First-principles data

Task: estimate the rev-vdW-DF2 result for LiCaAlF6 [P-31c].
Answer: K0 70 GPa

Q: What does revTPSS give for cubic AlAs?
A: The K0 is 71 GPa.
Measurements on it find a bulk modulus of 77 GPa (zincblende).

Task: estimate the rev-vdW-DF2, Reuss's bound, as under hydrostatic pressure result for orthorhombic CrOCl [Pmmn].
Answer: K0 27 GPa
In the lab, it shows a bulk modulus of 29 GPa (orthorhombic FeOCl-type layered ambient phase, single crystal, single-crystal x-ray diffraction in diamond anvil cell).

Task: estimate the rVV10 result for Ta4AlC3 MAX phase.
Answer: K0 234 GPa
Experiment gives Ta4AlC3 (P63/mmc) a bulk modulus of 261 GPa (powder, anvil cell compression).

Task: estimate the AFQMC, under hydrostatic pressure result for thorianite (ThO2) (on the r2SCAN structure) (remark: in a supercell of 6 atoms, carried to the infinite crystal by the RPA).
Answer: K0 196 GPa
Experiment gives ThO2 (Fm-3m) a bulk modulus of 196 GPa (fluorite, 298 K).

Q: What does vdW-DF2 give for scheelite LiGdF4?
A: The K0 is 76 GPa.
In experiments on it, the bulk modulus is 76 GPa (Birch-Murnaghan fit).

Task: estimate the r²SCAN+D3 result for tetragonal CuAs2O4 [P4_2/mbc].
Answer: K0 42 GPa

Task: estimate the DFT-r2SCAN result for Mg3Al2Si3O12 garnet.
Answer: K0 175 GPa
As measured, it has a bulk modulus of 173 GPa (pyrope garnet, adiabatic).

Task: estimate the DFT-PBEsol result for monoclinic CaB3O3(OH)5·4H2O [P2_1/c].
Answer: K0 36 GPa

Q: What does PBE0, Reuss's bound, as under hydrostatic pressure give for orthorhombic KCN [Pmmn]?
A: The K0 is 15 GPa.
Experiment gives KCN (cubic, Fm-3m) a bulk modulus of 14.3 GPa (single crystal, 298 K, derived from single-crystal elastic constants).

Q: What does vdW-DF2, Reuss's bound, as under hydrostatic pressure give for brucite Mg(OH)2?
A: The K0 is 35 GPa.
When it is measured, the bulk modulus is 42 GPa (quasi-hydrostatic compression).

Q: What does RPBE give for chalcopyrite ZnGeAs2 [I-42d]?
A: The K0 is 54 GPa.